Simulation summary

HSE predicts that a Li_Zn center (site 1 of 3) in ordered Cd0.5Zn0.5Te in P1 (1/6 substitution) has a calculated width of the largest electronic gap close to EF of 1.802 eV and a calculated HOMO-LUMO energy gap ΔEHL of 0.000 eV.
GGA-PBEsol predicts that Ag5Al in C2/m has a cell volume per atom of 16.4 Å3/atom.
r²SCAN gives Ba substituting for Y in YCuS2 in P21/c (1 in 8) an a of 6.458 angstrom, a cell parameter along the b axis of 7.054 angstrom, a length of lattice vector c of 6.815 angstrom, a ⟨d⟩ from the doped site to its 11 NNs of 3.175 angstrom and a ΔV_atom/V_atom of 3.546 %.
HSE gives a Pd_Cu center in CuAuSn in I4/mmm (1/10 substitution) a DOS near EF (about ±0.4 eV) of 0.256 states/eV per atom.
PET-MAD-S 1.6 (machine-learned potential) gives Li2CuAs in Cmcm a ΔEf of -0.57 eV per atom.
r²SCAN gives the (110) surface of ZrW2MoN2 in P4mm (slab thickness = 4.3 Å) an electron work function of 3.90 eV.
BEEF-vdW predicts that a Sr_Ba center in BaPt3 in R-3m (1/8 substitution) (remark: doubtful: it includes the strain energy of another functional's geometry) has an energy of substitution of 0.17 eV.
HSE gives a neutral Mg interstitial in MgZn3SeTe3 in Cm (32-atom cell, from the pure elements) (remark: doubtful: it includes the strain energy of another functional's geometry) a formation enthalpy of 0.69 eV.
HSE03 gives ordered AlP0.4Sb0.6 in R3m a calculated minimum direct band gap of 0.846 eV.
HSE gives ZrSnO4 in I41/a a calculated VBM–CBM gap of 5.08 eV.
r²SCAN+rVV10 gives ordered Sn0.5Ge0.5Se0.75Te0.25 in Pm an a of 9.302 angstrom, a cell parameter along the b axis of 4.030 angstrom and a length of lattice vector c of 11.40 angstrom.
r²SCAN+rVV10 predicts that Cr2Cu2SbS6 in C2/m (remark: doubtful: the gap is so narrow that the bands may be inverted) has an electron band mass of 2.25 m_0.
vdW-DF-cx gives the (110) surface of YScAgCu in P4mm (slab thickness = 7.2 Å) an electron work function of 2.82 eV.
r²SCAN predicts that the (110) surface of ScSeS in P-1 (slab thickness = 11.5 Å) has a surface energy γ of 0.65 J/m².
r²SCAN+D4 gives Ga substituting for In (site 7 of 8) in In8Te3Se3S2 in Pm (1 in 16) an energy of substitution of 0.23 eV.
GGA-PBEsol predicts that Ir substituting for Co in TiCoNi2 in P4/mmm (1 in 8) has an a of 3.524 angstrom, a length of lattice vector c of 3.650 angstrom, a ⟨d⟩ from the doped site to its 12 NNs of 2.561 angstrom and a ΔV_atom/V_atom of 1.359 %.
r²SCAN gives the (100) surface of Hf3Sb in I-4 (11.1 Å film) an electron work function of 3.57 eV.
GGA-PBEsol gives the (001) surface of Rh2MoO6 in P42/mnm (13.5 Å film) an electron work function of 4.40 eV.
HSE gives a neutral V_Ru center in Li4RuH6 in R-3c (44-atom host supercell) a calculated width of the largest electronic gap close to EF of 3.383 eV and a calculated HOMO-LUMO energy gap ΔEHL of 0.000 eV.
r²SCAN gives TiMnRhCo in F-43m a DOS near EF (about ±0.2 eV) of 0.369 states/eV per atom, a Fermi velocity averaged over the Fermi surface of 3.338 10⁵ m/s, a spin polarisation in the vicinity of the Fermi level of 66.29 % and a maximum local spin moment of 3.709 Bohr magnetons.
HSE gives a Ba_Sr center (8-fold site) in Sr3Sc2O6 in I4/mmm (1/9 substitution) a calculated width of the largest electronic gap close to EF of 3.806 eV and a calculated HOMO-LUMO energy gap ΔEHL of 3.806 eV.
r²SCAN predicts that CaCu2Si in R-3m has a cell volume per atom of 17.9 Å3/atom.
DFT-LDA predicts that ZrO2 in Pbcn has an electron band mass of 1.38 m_0.
r²SCAN gives a neutral V_Ga center in ordered Ga0.5Al1.5NAs in Pm (32-site supercell, all Δμ = 0 relative to the elemental phases) a formation enthalpy of 2.91 eV.
GGA-PBEsol predicts that a neutral Ni_i center in Ni4Ag3In3 in P-3m1 (30-site supercell, all Δμ = 0 relative to the elemental phases) has a formation enthalpy of -0.38 eV.
When undoped BaCrO4 (Pnma) is measured, the band gap is 2.63 eV (powder, UV-visible diffuse reflectance). HSE predicts that a Sr_Ba center in barium chromate in I41/amd (1/6 substitution) has a calculated width of the largest electronic gap close to EF of 3.806 eV and a calculated HOMO-LUMO energy gap ΔEHL of 3.806 eV.
PBEsol+SOC predicts that Fe substituting for Ge (6-fold site) in CaGe2O5 in Pbam (1 in 8) has a net μ_spin per cell of 2.001 Bohr magnetons, a maximum local spin moment of 1.698 Bohr magnetons and a maximum absolute local orbital moment of 0.057 Bohr magnetons.
r²SCAN gives Sr4HfO6 in R-3c an a of 9.924 angstrom and a length of lattice vector c of 12.12 angstrom.
r²SCAN gives Re substituting for Sn in Cu2ZnSnS4 in I-42m (1 in 5) an a of 5.385 angstrom, a length of lattice vector c of 10.78 angstrom, a ⟨d⟩ from the doped site to its 4 NNs of 2.266 angstrom and a ΔV_atom/V_atom of -1.391 %.
MACE-MPA-0 (machine-learned potential) predicts that the (110) surface of Ti5CrRh4 in P4/mmm (slab thickness = 4.2 Å) has a surface energy γ of 1.85 J/m².
DFT-LDA predicts that double perovskite barium lutetium tantalate has a calculated width of the largest electronic gap close to EF of 3.329 eV and a calculated HOMO-LUMO energy gap ΔEHL of 3.329 eV.
r²SCAN gives InGa5As4Sb2 in P3m1 an a of 4.174 angstrom and a length of lattice vector c of 20.48 angstrom.